r2SCAN+D3(BJ) gives trigonal In₃GaTe₂Se₂ (P3m1) (+1.6% equibiaxial strain in (0001)) an a-axis length of 4.169 Å, a cell parameter along the c axis of 17.05 Å, a mass density of 5.351 g/cm3, an average distance from each atom to its closest neighbor of 2.697 Å, a minimum first-shell coordination distance d_min of Te of 2.807 Å and a maximum distance from Te to its first-shell neighbors of 2.810 Å.

LDA gives trigonal Cd₆S₃SeTe₂ (P3m1) an a-axis length of 4.240 Å, a cell parameter along the c axis of 20.85 Å, a mass density of 5.652 g/cm3 and an average distance from each atom to its closest neighbor of 2.552 Å.

PBE predicts that stishovite (SiO₂) (P4₂/mnm) has an a-axis length of 4.238 Å, a cell parameter along the c axis of 2.691 Å, a mass density of 4.130 g/cm3 and an average distance from each atom to its closest neighbor of 1.774 Å. When it is measured, a = 4.178 Å (stishovite, 296 K, X-ray diffraction) and the density is 4.3 g/cm³ (stishovite, approximate value).

PBE gives a 2D slab of SbVSe₄ an a-axis length of 3.612 Å, a unit cell dimension b of 6.694 Å, an average distance from each atom to its closest neighbor of 2.569 Å and a height difference Δz between the highest and lowest atoms of 3.111 Å.

PBE predicts that orthorhombic Co₃NiSi₈ (Cmmm) (+1.5% [100] uniaxial strain) has an a-axis length of 7.698 Å, a unit cell dimension b of 10.65 Å, a cell parameter along the c axis of 3.797 Å, a mass density of 4.910 g/cm3, an average distance from each atom to its closest neighbor of 2.320 Å and a minimum first-shell coordination distance d_min of Co of 2.317 Å.

PBE+U predicts that rhombohedral Ni₂FeNbO₆ (R3) has an a-axis length of 5.151 Å and a cell parameter along the c axis of 14.11 Å.

PBEsol gives tetragonal CuInO₂ (P4mm) an a-axis length of 3.923 Å, a cell parameter along the c axis of 3.105 Å, a mass density of 7.311 g/cm3 and an average distance from each atom to its closest neighbor of 2.051 Å.

PBE gives trigonal Al₄ZrC₄ (P3̄m1) an a-axis length of 3.352 Å, a cell parameter along the c axis of 22.09 Å, a mass density of 3.819 g/cm3 and an average distance from each atom to its closest neighbor of 2.050 Å. As measured, Al4ZrC4 (P-3m1) has a = 3.325, c = 21.972 Å (X-ray powder diffraction).